Simulation summary

1. AuO2Rb in #63: PBEsol formation energy per atom -0.84 eV/atom
2. InTi2Mo in P4/mmm: vdW-DF3-opt2 volume 17.1 A^3/atom
3. BaF6NiZn in #149: WC largest local magnetic moment (spin contribution) 1.661 μ_B
4. AuBaO2 in #12: PBEsol calculated Eg (direct) 1.444 eV
5. CuMo5 in #123: r2SCAN DOS within ~0.2 eV of EF 0.816 states/eV per atom, orientationally averaged unscreened plasma frequency 4.982 eV, ab-plane unscreened plasma frequency 4.728 eV, c-axis Drude plasma frequency 5.454 eV, ρ0λ averaged over transport directions 8.998 10⁻¹⁶ Ω m², (ρλ)_ab 10.19 10⁻¹⁶ Ω m²
6. Sc2ZrAg3 in P4/mmm, on the lattice of Sc2ZrPd3: r2SCAN c-axis resistivity–mean free path product 11.53 10⁻¹⁶ Ω m²
7. LaYPdZn in Amm2: MACE-MPA-0 (machine-learned potential) polycrystalline shear modulus in the Voigt-Reuss-Hill approximation 18.67 GPa, Young's modulus E in the Hill approximation 50.40 GPa, Poisson's ratio (Voigt–Reuss–Hill average) 0.350, longitudinal sound velocity vl (polycrystalline) 3.490 km s⁻¹, vt (polycrystal) 1.676 km s⁻¹, Debye characteristic temperature from elastic data 192.0 K
8. Cd4SSe2Te in #115, pressurized to 4 GPa: HSE06 (remark: without LO-TO splitting) highest-frequency Γ mode without LO–TO splitting 277 1/cm
9. GeO6Y2Zn in #148: r2SCAN+rVV10 (remark: doubtful) directionally averaged hole effective mass (harmonic mean) 1.552 mₑ
10. HgMgTe4Zn2 in #115, fixed CdHgZn2Te4 cell: HSE06 average nearest-neighbour interatomic distance 2.721 Å, average of the 4 shortest interatomic distances from the Mg site 2.796 Å
11. Au2Ga2ScSr in #164: PBEsol softest optical mode frequency at q = 0 (negative if unstable) 64.15 1/cm
12. LiCaBO3 in P-1: M06-2X calculated Eg (direct) 9.109 eV
13. GeSi3 in P2/m, -0.5% biaxial strain in the (010) plane: HSE06 (remark: without LO-TO splitting) highest-frequency Γ mode without LO–TO splitting 516 1/cm [lab value: Si0.75Ge0.25 (diamond-type random alloy, Fd-3m): highest zone-centre phonon = 502 cm⁻¹ (film, 300 K, Raman scattering)]
14. ordered InP0.5As0.5 in #115: PBE0 calculated Eg (direct) 1.499 eV
15. GaI2InSe2 in #8, under biaxial strain of -1.5% in the (010) plane: HISS calculated Eg (direct) 2.368 eV
16. Ga2N4SnZn in #25: r2SCAN formation energy per atom -0.30 eV/atom